Simulation summary

At the PET-MAD-S 1.6 (machine-learned potential) level, Cd3HgS2Se2 (R3m) (biaxially strained by +1% in the (10-10) plane) shows an energy difference ΔE with respect to the unstrained lattice of 1.271 meV per atom and a mean in-plane normal stress in the tension-positive convention of 0.712 GPa.
At the r²SCAN level, IrAgCu3 (Cm) (biaxially strained by +2.4% in the (001) plane) (remark: without LO-TO splitting) shows a highest optical phonon frequency at Γ of 244 cm⁻¹.
According to r²SCAN+rVV10, CdSnGe2O6 (R3) (using the MgSnGe2O6 cell parameters) has a calculated minimum direct band gap of 2.312 eV.
According to r²SCAN, CdMgSSe (Pmn2_1) has a volume of 25.8 Å³ per atom.
At the r²SCAN level, Ge2MgS2Te (P3m1) shows a volume of 23.2 Å³ per atom.
According to RPA@r²SCAN, Ti3TaC2As2 (P3m1) has a ΔHf of -0.90 eV per atom.
In the lab, ZnSe (F-43m) shows a volume of 22.76 Å³/atom (diffraction). At the PBEsol+D3(BJ) level, ZnSe (P4_2/mnm) shows a volume of 22.8 Å³ per atom.
According to r²SCAN, RbSnH (P2_1/m) has a ΔHf of -0.27 eV per atom.